{"compound": "LuAuSn", "space_group": "F-43m", "system": "at 3 GPa", "method": "r2SCAN", "V/N [Å3/atom]": 23.3, "experiment": "LuAuSn (F-43m) at ambient pressure: volume = 23.58 Å³/atom (diffraction)"}
{"compound": "cubic barium titanate", "space_group": "No. 221", "system": "-0.8% biaxial strain in the (001) plane", "method": "rigid-ion Morse (force field)", "V/N [Å3/atom]": 12.7, "experiment": "unstrained BaTiO3 (Pm-3m): volume = 13.14 Å³/atom (298 K, diffraction)"}
{"compound": "GeSi3", "space_group": "No. 160", "method": "PBEsol", "V/N [Å3/atom]": 20.6}
{"compound": "Bi2Na3", "space_group": "No. 15", "system": "+1.2% uniaxial strain along [100]", "method": "LDA", "V/N [Å3/atom]": 28.5}
{"compound": "Ni4Au2Fe", "space_group": "No. 166", "method": "EAM (force field)", "V/N [Å3/atom]": 13.0}
{"compound": "NaLiMnO3", "space_group": "Fdd2", "method": "PBE+U", "V/N [Å3/atom]": 9.8}
{"compound": "Ge2STe", "space_group": "Cm", "system": "-2% biaxial strain in the (001) plane", "method": "SevenNet-0 (machine-learned potential)", "V/N [Å3/atom]": 25.6}
{"compound": "GeSi4C4Sn", "space_group": "No. 160", "system": "+1.6% biaxial strain in the (0001) plane", "method": "SevenNet-0 (machine-learned potential)", "V/N [Å3/atom]": 13.7}